First-principles data

According to PBEsol, VRuIrPt in Pmmm, #47 has a volume of 13.7 A^3/atom.
At the HSE06 level, LaAlTa2O8 in Cmmm, #65 shows a volume of 12.4 A^3/atom.
According to PBEsol, ZnMg3SeTeS2 in Pmm2 has a volume of 24.8 A^3/atom.
At the PET-MAD-S 1.6 (machine-learned potential) level, Ti6HfAl in P-6m2 shows a volume of 17.8 A^3/atom.
At the PBEsol level, ZrTeH2 in R3m shows a volume of 13.7 A^3/atom.
According to MACE-MPA-0 (machine-learned potential), Cd6STe5 in P-3m1 has a volume of 27.6 A^3/atom.
At the PET-MAD-S 1.6 (machine-learned potential) level, LaYCuZn in F-43m, #216 shows a volume of 23.4 A^3/atom.
At the PET-OMAD-S (machine-learned potential) level, MoSi2C3 in I-4m2, #119 shows a volume of 11.1 A^3/atom.
At the r²SCAN level, Zr2TiPt in P4/mmm, #123 shows a volume of 19.2 A^3/atom.
According to HSE06, CdZnSi2As4 in I-4 (+1% biaxial strain in the (100) plane) has a volume of 23.1 A^3/atom.
According to MACE-MPA-0+D3(BJ) (machine-learned potential), PTaO4 in Amm2, #38 has a volume of 16.6 A^3/atom.
According to HSE06, LaZrPd2Sb2 in P-3m1 has a volume of 22.4 A^3/atom.
According to GFN1-xTB (tight binding), 2H graphite (carbon) (-1% axial strain in the [1-100] direction) has a volume of 8.5 A^3/atom. In experiments on unstrained C (P63/mmc), the volume is 8.82 Å³/atom (diffraction).
According to AM05, BaNi3Zn2 in P6/mmm, #191 has a volume of 15.6 A^3/atom.
According to r2SCAN+rVV10, Mg2Pb3S5 in R-3m, #166 (-1% axial strain in the [1-100] direction) has a volume of 22.6 A^3/atom.
At the MS-B86bl level, silver monofluoride in P6_3/mmc, #194 (under biaxial strain of -1.2% in the (0001) plane) shows a volume of 14.8 A^3/atom. As measured, unstrained AgF (Fm-3m) has a volume of 14.89 Å³/atom (diffraction).